GGA-PBEsol gives FeCd₂ (No. 63) (constrained to the FeZn₂ lattice) a net magnetic moment μ of 0.67 μB/atom.
PET-OMat-S (machine-learned potential) predicts that WTiC₂ (No. 174) has a lowest optical-branch frequency at the BZ center (negative for an imaginary mode) of 131.4 1/cm.
Experiment gives CuBS2 (I-42d) an optical gap of 3.61 eV (at an unstated temperature, by diffuse reflectance, on a powder). PBEsol+D3 predicts that chalcopyrite CuBS₂ has a calculated E_gap of 1.65 eV.
r2SCAN+D4 predicts that Al₃NPAs (No. 156) has a mean atomic volume of 17.4 Å³ per atom.
HSE predicts that MoGeO2 (C2/m) (-1% biaxial strain in the (010) plane) (remark: doubtful) has a D(E) averaged from about 0.2 eV below to about 0.2 eV above EF of 0.267 states/eV per atom and an E_strained − E_unstrained of 2.590 meV atom⁻¹.
HSE gives Pb2CaAsBr2Cl (P4/mmm) a ΔEf of -1.10 eV per atom.
GGA-PBEsol predicts that Zr₃TiPd₂ (No. 38) has a vL (polycrystal) of 5.081 km/s, an aggregate shear-wave velocity VS of 2.534 km/s and a Debye temperature ΘD from the average sound velocity of 320.1 K.
r²SCAN predicts that CaAgGa₃ (No. 119) (constrained to the CaMgGa₃ lattice) has a phonon-limited in-plane resistivity ρab at room temperature of 16.18 μΩ-cm, a ρph(300 K) along c of 18.62 μΩ-cm, an electron-phonon coupling constant λ of 0.433 and a mean free path of electrons at room temperature of 9.171 nm.
rVV10 predicts that SnSi7 (P-4m2) (+1% biaxial strain in the (001) plane, other dimensions held) has an E_strained − E_unstrained of 2.378 meV atom⁻¹ and an average in-plane stress (tensile positive) of 1.735 GPa.
DD-RSH-CAM predicts that Na₂HgS₂ (No. 139) has a calculated E_gap of 3.66 eV.
PET-OMAD-S (machine-learned potential) gives SrPdP (No. 194) (remark: without LO-TO splitting) an ω_max(Γ) of 319 1/cm.
optB88-vdW gives LaInS2 (R-3m) a Debye temperature ΘD from the average sound velocity of 232.7 K.
HSE gives SbGa₃Se₄TeS (No. 8) a calculated E_gap of 1.45 eV.
SevenNet-l3i5 (machine-learned potential) predicts that NaHgBiF₆ (No. 143) (remark: without LO-TO splitting) has an ω_max(Γ) of 412 1/cm.
AM05 predicts that Mg2Sc2Zr (I4/mmm) has a ΔEf of -0.05 eV per atom.
PET-OMat-S (machine-learned potential) predicts that InScCu₂O₂Te₂ (No. 99) has a mean atomic volume of 18.5 Å³ per atom.